C15 Au$_{2}$Na, pressure: 2.5 GPa; PBEsol; lattice parameter a: 7.771 Å; mass density: 11.80 g/cc; mean nearest-neighbour (NN) spacing: 2.906 Å; shortest Au nearest-neighbour distance: 2.748 Å; maximum distance from Au to its first-shell neighbors: 2.748 Å; volume strain ε$_{V}$: -2.630 % [measured: Au2Na (C15 (Cu2Mg type), Fd-3m) at ambient pressure: a = 7.79 Å]
tetragonal FeCrTeO$_{6}$ (P4$_{2}$nm, #102); PBE+U; lattice parameter a: 4.652 Å; c-axis lattice parameter: 9.190 Å
CaCdSn2 (P4/mmm), -1.2% biaxial strain in the (001) plane; PBE; lattice parameter a: 4.732 Å; c-axis lattice parameter: 4.626 Å; mass density: 6.250 g/cc; mean nearest-neighbour (NN) spacing: 3.309 Å; shortest Ca nearest-neighbour distance: 3.309 Å; maximum distance from Ca to its first-shell neighbors: 3.346 Å
orthorhombic La-123, (001) biaxial strain, ε = -0.8%; PBEsol; lattice parameter a: 3.826 Å; b-axis length: 3.876 Å; c-axis lattice parameter: 11.71 Å; mass density: 6.851 g/cc; mean nearest-neighbour (NN) spacing: 2.085 Å; shortest O nearest-neighbour distance: 1.855 Å [measured: Ba2LaCu3O7 (Pmmm): a = 3.897, b = 3.934, c = 11.791 Å (X-ray powder diffraction, on the paper's own axes)]
monoclinic Hg$_{6}$S$_{2}$SeTe$_{3}$ (Cm, #8), (001) biaxial strain, ε = -1%; LDA; lattice parameter a: 16.01 Å; b-axis length: 4.331 Å; c-axis lattice parameter: 10.53 Å; mass density: 8.167 g/cc; mean nearest-neighbour (NN) spacing: 2.608 Å; shortest Se nearest-neighbour distance: 2.625 Å
Zr4VC5 (R-3m), -0.75% biaxial strain in the (0001) plane; PBEsol; lattice parameter a: 3.213 Å; c-axis lattice parameter: 39.56 Å; mass density: 6.704 g/cc; mean nearest-neighbour (NN) spacing: 2.263 Å; shortest V nearest-neighbour distance: 2.166 Å; maximum distance from V to its first-shell neighbors: 2.166 Å
CoPtAgAl (P4mm); PBE (remark: doubtful); lattice parameter a: 2.867 Å; c-axis lattice parameter: 7.024 Å
rhombohedral NbTaLi$_{2}$O$_{6}$ (R3, #146), (0001) biaxial strain, ε = -1.5%; PBEsol; lattice parameter a: 5.123 Å; c-axis lattice parameter: 14.26 Å; mass density: 5.897 g/cc; mean nearest-neighbour (NN) spacing: 1.934 Å; shortest Nb nearest-neighbour distance: 1.886 Å; maximum distance from Nb to its first-shell neighbors: 2.104 Å